crystal & space group & case & functional & calculated energy band gap [eV] & experiment \\
\hline
LiLuPdSn & No. 216 & same cell size and shape as LiLuNiSn & HISS+SOC & 0.64 & - \\
MgLa$_{2}$GeO$_{6}$ & No. 148 & pressure: 5 GPa & evGW0@r2SCAN & 7.57 & - \\
Ba$_{3}$MgO$_{4}$ & No. 167 & - & evGW@r2SCAN & 3.68 & - \\
SrMnCoAs$_{2}$ & No. 22 & - & LDA & 0.00 & - \\
Cd4HgTe5 & Imm2 & - & vdW-DF3-opt2 & 0.19 & Cd4HgTe5 (alloy, F-43m): band gap = 1.05 eV (300 K, optical transmission) \\
As$_{2}$Te$_{5}$ & No. 12 & - & HSE06+D3(BJ) & 0.00 & - \\
Nb$_{5}$Al$_{3}$ & No. 65 & same cell size and shape as Nb$_{5}$In$_{3}$ & HISS & 0.00 & - \\
Ti3ZnAlIn & I4/mmm & - & LDA & 0.00 & - \\
CuPbGeAs$_{3}$ & No. 1 & - & PBEsol & 0.00 & - \\
CdSiF$_{6}$ & No. 148 & -2% (10$\bar{1}$0) biaxial strain & r²SCAN & 5.99 & - \\
body-centered cubic SF$_{6}$ & - & - & HSE06+D3 & 9.32 & - \\
La2NBi & P4/nmm & - & LDA & 0.00 & - \\